First-principles data

## GeSc2Se2Te2 in Imm2, -3% biaxial strain in the (001) plane
DFT (LDA) results
a: 5.370 angstrom
cell length b: 5.462 angstrom
c-axis length: 11.09 angstrom
ρ: 5.875 g/cc
nearest-neighbor distance averaged over all atoms: 2.656 angstrom
shortest bond length from Te to its first coordination sphere: 2.692 angstrom

## WMo₂ in Fmmm
DFT-PBE results
a: 3.171 angstrom
cell length b: 4.487 angstrom
c-axis length: 13.44 angstrom
ρ: 13.05 g/cc
nearest-neighbor distance averaged over all atoms: 2.742 angstrom
shortest bond length from W to its first coordination sphere: 2.747 angstrom

## Zr2Ni in I4/mcm, -2.4% biaxial strain in the (001) plane
DFT (LDA) results
a: 6.215 angstrom
c-axis length: 5.238 angstrom
ρ: 7.917 g/cc
nearest-neighbor distance averaged over all atoms: 2.652 angstrom
shortest bond length from Zr to its first coordination sphere: 2.669 angstrom
maximum first-shell bond length around zirconium: 3.315 angstrom
measured: unstrained Zr2Ni (I4/mcm): density 7.234 g/cm³ (single crystal, 293 K); unstrained Zr2Ni (I4/mcm): a = 6.509, c = 5.259 Å (303 K, powder XRD)

## WC-type niobium nitride, +3% uniaxial strain along [1-100]
DFT-PBEsol results
a: 2.994 angstrom
c-axis length: 2.845 angstrom
ρ: 8.200 g/cc
nearest-neighbor distance averaged over all atoms: 2.216 angstrom
shortest bond length from N to its first coordination sphere: 2.216 angstrom
maximum first-shell bond length around nitrogen: 2.245 angstrom
measured: unstrained NbN (WC type, P-6m2): a = 2.95 Å (Nb-rich limit of homogeneity range); unstrained NbN (phase not stated): density 8.4 g/cm³ (298 K)

## MgGePBi in R3m, at 8 GPa
DFT-PBE results
a: 3.434 angstrom
c-axis length: 26.83 angstrom
ρ: 6.127 g/cc
nearest-neighbor distance averaged over all atoms: 2.502 angstrom
shortest bond length from Mg to its first coordination sphere: 2.462 angstrom
maximum first-shell bond length around magnesium: 2.462 angstrom

## B4NP2As in Amm2, at 12 GPa
DFT-PBEsol results
a: 3.041 angstrom
cell length b: 6.118 angstrom
c-axis length: 8.601 angstrom
ρ: 4.028 g/cc
nearest-neighbor distance averaged over all atoms: 1.757 angstrom
shortest bond length from As to its first coordination sphere: 1.906 angstrom

## MoSTe in P-3m1, -0.8% biaxial strain in the (0001) plane
PBE+D3(BJ) results
a: 3.292 angstrom
c-axis length: 12.97 angstrom
ρ: 6.970 g/cc
nearest-neighbor distance averaged over all atoms: 2.510 angstrom
shortest bond length from Mo to its first coordination sphere: 2.413 angstrom
maximum first-shell bond length around molybdenum: 2.705 angstrom

## Ru₄PtCu₄Al₃ in Cm, +2% biaxial strain in the (001) plane
DFT-PBE results
a: 8.353 angstrom
cell length b: 4.869 angstrom
c-axis length: 8.355 angstrom
ρ: 9.396 g/cc
nearest-neighbor distance averaged over all atoms: 2.446 angstrom
shortest bond length from Pt to its first coordination sphere: 2.393 angstrom

## Hf₂Sn₂S₇Se in Cm, +3% uniaxial strain along [001]
DFT-r2SCAN results
a: 12.82 angstrom
cell length b: 7.362 angstrom
c-axis length: 7.580 angstrom
ρ: 5.132 g/cc
nearest-neighbor distance averaged over all atoms: 2.566 angstrom
shortest bond length from S to its first coordination sphere: 2.521 angstrom

## Ge₃Si₃N₈ in P-6, -1% biaxial strain in the (0001) plane
DFT-PBEsol results
a: 7.755 angstrom
c-axis length: 3.007 angstrom
ρ: 4.391 g/cc
nearest-neighbor distance averaged over all atoms: 1.757 angstrom
shortest bond length from Ge to its first coordination sphere: 1.817 angstrom
maximum first-shell bond length around germanium: 1.844 angstrom

## Sn₄Ge₉Si₃ in Cm, -2% biaxial strain in the (100) plane
DFT-PBE results
a: 28.54 angstrom
cell length b: 4.094 angstrom
c-axis length: 7.110 angstrom
ρ: 5.002 g/cc
nearest-neighbor distance averaged over all atoms: 2.488 angstrom
shortest bond length from Sn to its first coordination sphere: 2.570 angstrom

## Mg₂Cl₃Br in P3m1
PBE+D3(BJ) results
a: 3.676 angstrom
c-axis length: 11.91 angstrom
ρ: 2.797 g/cc
nearest-neighbor distance averaged over all atoms: 2.538 angstrom